First-principles data

In experiments on Ag3K3As2 (R-3m), the volume is 27.64 Å³/atom (diffraction). According to r²SCAN+rVV10, Ag3K3As2 [R-3m, rhombohedral] has a volume of 26.9 Å³ per atom.
According to DFT (r2SCAN), the (11-26) surface of GaAlAsP [R3m] has a surface energy of 1.09 J/m².
At the DFT (r2SCAN) level, Co2Zr3Sc [Fd-3m, cubic] shows a density of 6.52 g/cm³, an energy above competing phases of 157 meV/atom, a cohesive energy of 5.17 eV/atom and a states at Fermi level of 0.91 per eV per atom.
At the DFT (r2SCAN) level, the (001) Al5Pt2Ba surface [Immm, orthorhombic] shows a work function of 3.13 eV.
According to DFT (r2SCAN), the (103) surface of PrRh2Ge2 [I4/mmm] has a work function of 4.09 eV.
At the r²SCAN, against HSE06's band edges level, an yttrium dopant on a niobium site in MoNb2O8 [P1, triclinic] shows a defect's donor level, below the conduction-band bottom of 1.46 eV, a defect's acceptor level, above the valence-band top of 1.83 eV, a defect's deepest level, from the nearer band edge of 1.46 eV, a peak of the defect's emission of 0.54 eV and a defect's classical barrier to capture of 0.05 eV.
According to DFT (r2SCAN), Zr2Rh5Al [Pbam] has a density of 9.85 g/cm³, an energy above competing phases of -51 meV/atom, a cohesive energy of 6.23 eV/atom and a states at Fermi level of 0.55 per eV per atom.
According to DFT (r2SCAN), VTa44B90 [C2/m, monoclinic] has a formation energy of -0.68 eV per atom.